| formula | space group | case | theory | average volume per atom [Å3/atom] | lab value |
|---|---|---|---|---|---|
| rock salt lead selenide | - | - | GGA-PBEsol | 28.4 | volume 28.67 Å³/atom (298 K, diffraction) |
| Sn$_{3}$TaSe$_{8}$ | P2/m | -1% (010) biaxial strain | PBE+D3(BJ) | 24.7 | - |